Comparing methods with experiment: volume

Ba2ZnS3 (Pnma): lab: 26.74 Å³/atom (diffraction) | calculated: PET-OMat-S+D3(BJ) (machine-learned potential) 26.43 Å³/atom; r2SCAN+rVV10 26.42 Å³/atom; PET-MAD-S 1.6+D3(BJ) (machine-learned potential) 26.31 Å³/atom; DFT (PBEsol) 25.7 Å³/atom; r2SCANh 26.91 Å³/atom; r2SCAN meta-GGA 26.9 Å³/atom; HSE06 hybrid DFT 26.88 Å³/atom; DFT (PBE) 27.48 Å³/atom
C6H8N2O2S (P21/c): lab: 9.71 Å³/atom (150 K, diffraction); 9.85 Å³/atom (150 K, diffraction) | calculated: rVV10 9.516 Å³/atom
C12H18NiO4 (P-1): lab: 9.21 Å³/atom (293 K, diffraction) | calculated: r2SCAN+rVV10 8.36 Å³/atom
C7H8O (P21): lab: 9.56 Å³/atom (210 K, diffraction) | calculated: r2SCAN+rVV10 8.82 Å³/atom; MACE-MPA-0+D3(BJ) (machine-learned potential) 9.497 Å³/atom; rVV10 8.935 Å³/atom
cubic KSbO3: lab: 14.75 Å³/atom (diffraction) | calculated: r2SCAN meta-GGA 14.83 Å³/atom
NaBa2Ni3O6 (Fmmm): lab: 13.98 Å³/atom (diffraction) | calculated: PBE+U 14.26 Å³/atom
C14H16N2O6Zn (P-1): lab: 9.54 Å³/atom (298 K, diffraction) | calculated: r2SCAN+rVV10 9.15 Å³/atom
CaCrO4·H2O (Pbca): lab: 11.57 Å³/atom (diffraction) | calculated: PBE0 11.53 Å³/atom; r2SCAN meta-GGA 11.33 Å³/atom
Zn3As2O6 (Pbam): lab: 15.58 Å³/atom (diffraction) | calculated: DFT (PBEsol) 15.71 Å³/atom; r2SCAN meta-GGA 15.68 Å³/atom; r2SCAN+rVV10 15.32 Å³/atom
Ba3P3O10Br (P212121): lab: 16.78 Å³/atom (293 K, diffraction) | calculated: r2SCAN meta-GGA 16.88 Å³/atom
Na4ThW4O16 (I41/a): lab: 15.48 Å³/atom (100 K, diffraction) | calculated: r2SCAN meta-GGA 15.55 Å³/atom
tetragonal Rb2KInF6: lab: 18.76 Å³/atom (270 K, diffraction) | calculated: HSE06 hybrid DFT 19.21 Å³/atom; DFT (PBE) 19.83 Å³/atom; r2SCAN meta-GGA 18.67 Å³/atom
Hf(H2PO4)(PO4)·2H2O (P21): lab: 11.38 Å³/atom (diffraction) | calculated: r2SCAN+rVV10 11.1 Å³/atom
Cs5SiAs3 (Pnma): lab: 38.42 Å³/atom (diffraction) | calculated: r2SCAN+rVV10 37.83 Å³/atom
NaScGe2O6 (C2/c): lab: 12.38 Å³/atom (293 K, diffraction) | calculated: DFT (PBE) 12.97 Å³/atom; r2SCAN meta-GGA 12.42 Å³/atom; MACE-MPA-0 (machine-learned potential) 13.04 Å³/atom; HSE06 hybrid DFT 12.56 Å³/atom; r2SCAN+D3(BJ)-ATM 12.28 Å³/atom; DFT (PBEsol) 12.45 Å³/atom; r2SCAN+rVV10 12.26 Å³/atom
AlTi4N3 MAX phase: lab: 11.33 Å³/atom (diffraction) | calculated: revPBE+D3 10.82 Å³/atom; PBE0 11.06 Å³/atom; r2SCAN meta-GGA 11.25 Å³/atom; DFT (PBE) 11.38 Å³/atom; DFT-LDA 10.79 Å³/atom; r2SCAN-L 11.24 Å³/atom; DFT (PBEsol) 11.06 Å³/atom; HSE06 hybrid DFT 11.07 Å³/atom